Calculated properties

1. 3R-MoS2 (R3m), sheet, 1 layer: HSE06@PBE (remark: doubtful: the step to a band edge, which was taken from another method's bands, may not hold here) ionization energy 6.1 eV [observed: MoS2 (2H monolayer, P63/mmc): ionisation energy = 6.02 eV (monolayer, UPS)]
2. 2H-tantalum disulfide, ultrathin sheet, 1L nanosheet: PBE+D3(BJ) cleavage energy 0.6 J m-2
3. Mn3CrO8 (R-3m), ultrathin sheet, 1L nanosheet: PBE+D3(BJ) cleavage energy 0.3 J m-2
4. m-zirconia(010) surface, t_film = 5.2 Å: vdW-DF-cx specific surface energy 2.7 J m-2 [observed: ZrO2 (monoclinic, P21/c): mean surface energy = 3.4 J/m² (surface enthalpy, anhydrous surface, averaged over facets, calorimetry on nanoparticles)]
5. MgCdHf2Re4Fe4 (P1): DFT (PBEsol) average bond length from Cd to its 16 closest atoms 2.975 Å
6. BiYCd2O4Br2 (Pm), S_Br center (2-fold site), 12.5% S doping: DFT (PBEsol) lattice parameter a 6.511 Å, b 4.169 Å, c lattice constant 7.659 Å, average distance from the dopant site to its nearest neighbor 2.508 Å, relative change in mean atomic volume -1.167 %
7. HfTiAs2Br2 (Pm), sheet, 2 layers: DFT-LDA cleavage energy 0.4 J m-2
8. CoCuLaGe2 (I-4m2): PET-OMat-S (machine-learned potential) (remark: without LO-TO splitting) maximum zone-center phonon frequency (no LO-TO splitting) 232 cm⁻¹